Calculated properties

| Compound | Space group | System | Functional | Remark | Result | measured |
|---|---|---|---|---|---|---|
| CsH₄KRb₂ | Cmmm, #65 | - | HSE06 hybrid DFT | - | calculated E_g^dir 3.615 eV | - |
| Li3TaO4 | C2/m | -1% biaxial strain in the (001) plane | HSE06 hybrid DFT | - | calculated E_g^dir 3.775 eV | unstrained Li3TaO4 (alloy, Fm-3m): smallest direct gap = 4.95 eV (diffuse reflectance) |
| LiPtTiTl | F4̄3m, #216 | - | DFT (PBEsol) | - | volume 16.0 Å³/atom | - |
| Ba₂In₃Mg | Cm, #8 | +1.5% biaxial strain parallel to (001), zero out-of-plane strain | HSE06 hybrid DFT | - | calculated band-gap energy 0.00 eV | - |
| As₂BaGa₂ | R3̄m, #166 | - | PET-OMat-S (machine-learned potential) | - | G_VRH 32.64 GPa; Hill-averaged Young's modulus 79.57 GPa; elastic tensor component C11 95.20 GPa; elastic tensor component C12 22.86 GPa; elastic tensor component C13 25.64 GPa; elastic tensor component C33 86.13 GPa | - |
| Cu₃GeLa₄ | Pmm2, #25 | - | PET-MAD-S 1.6 (machine-learned potential) | without LO-TO splitting | maximum zone-center phonon frequency (no LO-TO splitting) 170 1/cm | - |
| N₂VZr | P6̄, #174 | - | PET-MAD-S 1.6 (machine-learned potential) | without LO-TO splitting | maximum zone-center phonon frequency (no LO-TO splitting) 722 1/cm | - |
| Au₂BaGaGe | I4̄m2, #119 | -2.25% biaxial strain parallel to (110), zero out-of-plane strain | HSE06 hybrid DFT | - | DOS within ~0.2 eV of E_F 0.359 states/eV per atom; strain-induced change in total energy 10.45 meV per atom; mean in-plane stress (negative in compression) -3.523 GPa | - |
| Au₂InSb₂Sn | R3m, #160 | - | HSE06 hybrid DFT | - | volume 25.5 Å³/atom | - |
| Ag₂Cl₆Hf | R3̄, #148 | - | PET-MAD-S 1.6 (machine-learned potential) | - | minimum optical phonon frequency ω_min at the Γ point (imaginary modes negative) 38.56 1/cm | - |
| Al₂CoMo | P4/mmm, #123 | - | SevenNet-l3i5 (machine-learned potential) | not the ground state; doubtful: it relaxed to a cell whose proportions differ from the given one's by over 8% | G_VRH 49.35 GPa; Hill-averaged Young's modulus 134.6 GPa; elastic tensor component C11 248.2 GPa; elastic tensor component C12 100.8 GPa; elastic tensor component C13 157.2 GPa; elastic tensor component C33 167.2 GPa | - |
| As₂O₆Ra | P3̄1m, #162 | - | revPBE0 | - | calculated band-gap energy 5.96 eV | - |
| Co₂NbTa₃W₆ | Immm, #71 | - | rVV10 | - | calculated band-gap energy 0.00 eV | - |
| MgPtSn | F4̄3m, #216 | - | PET-MAD-S 1.6 (machine-learned potential) | - | polycrystalline longitudinal sound velocity 3.607 km/s; transverse acoustic velocity v_T in polycrystalline form 1.559 km/s; Debye temperature (elastic) 189.9 K | - |
| In₂N₄ScY | Pmm2, #25 | - | MS1 | doubtful | hole effective mass (harmonic mean over directions) 0.650 m0 | - |
| PdZr | P4/nmm, #129 | with the lattice vectors of TaPd | HSE06 hybrid DFT | - | minimum optical phonon frequency ω_min at the Γ point (imaginary modes negative) 143.4 1/cm | - |
| GaLiMgZn₂ | I4̄m2, #119 | - | HISS | - | DOS within ~0.2 eV of E_F 0.367 states/eV per atom | - |
| Ni2AgSn2 | P3m1 | - | DFT (PBEsol) | - | ρ(300 K) 10.3 μΩ cm | - |
| HgMn₃S₂Te₂ | Cm, #8 | - | DFT (PBEsol) | - | volume 24.4 Å³/atom | - |
| Mg₅Zn | P6̄2m, #189 | - | DFT (PBEsol) | - | bulk resistivity × MFP, c direction 9.495 10⁻¹⁶ Ω m² | - |
| Ta5Cr | P4/mmm | - | DFT (PBEsol) | - | DOS within ~0.2 eV of E_F 1.242 states/eV per atom; G_VRH 43.83 GPa; Hill-averaged Young's modulus 123.0 GPa; elastic tensor component C11 310.6 GPa; elastic tensor component C12 161.0 GPa; elastic tensor component C13 167.9 GPa | - |
| GaRh₂Zr | I4/mmm, #139 | - | r2SCAN meta-GGA | - | ΔE_f -0.95 eV atom⁻¹ | - |
| AlNbO₄ | Pnc2, #30 | - | r2SCAN+D3(BJ)-ATM | - | calculated band-gap energy 3.56 eV | - |
| AlAsPSc | P4̄m2, #115 | - | r2SCAN meta-GGA | - | volumetric mass density 3.027 g/cm³; nearest-neighbor distance averaged over all atoms 2.470 Å; lattice parameter a 4.042 Å; lattice constant c 11.94 Å; ⟨d_NN⟩ (Sc site, 4-fold coordination) 2.589 Å | - |
| AgCuGeS₃SeSr | P1, #1 | - | MS0 | - | ΔE_f -0.78 eV atom⁻¹ | - |
| CHf₂Si | P6₃/mmc, #194 | - | DFT (PBEsol) | - | bulk modulus 173 GPa | - |
| Mg3HgTe4 | P-43m | -1.5% uniaxial strain along [001] | PET-OMat-S (machine-learned potential) | - | strain-induced change in total energy 0.340 meV per atom; σ (uniaxial, tension positive) -0.226 GPa | - |
| TiAs2O6F2 | P-3m1 | - | r2SCAN+D3(BJ) | - | volume 13.8 Å³/atom | - |
| AsB₂P | R3m, #160 | SL with (m, n) = (2, 2) | DFT (PBEsol) | - | mean κ_lat (T = 300 K) 314.7 W m-1 K-1; phonon thermal conductivity κ_ph in the plane normal to c at 300 K 397.6 W m-1 K-1; c-axis lattice thermal conductivity at 300 K 148.9 W m-1 K-1; directionally averaged lattice thermal conductivity at 300 K without isotope scattering 338.8 W m-1 K-1 | - |
| Ba₃O₉Sc₄ | R3̄, #148 | - | r2SCAN meta-GGA | without LO-TO splitting | maximum zone-center phonon frequency (no LO-TO splitting) 724 1/cm | - |
| Al₂Pd | Fm3̄m, #225 | - | PET-OMAD-S (machine-learned potential) | - | G_VRH 44.61 GPa; Hill-averaged Young's modulus 119.3 GPa; elastic tensor component C11 170.7 GPa; elastic tensor component C12 97.45 GPa; elastic tensor component C44 50.92 GPa; isotropic Poisson ratio (VRH) 0.337 | - |
| FeGa₅La | P4/mmm, #123 | - | MACE-MPA-0 (machine-learned potential) | not the ground state | ΔE_f -0.37 eV atom⁻¹ | - |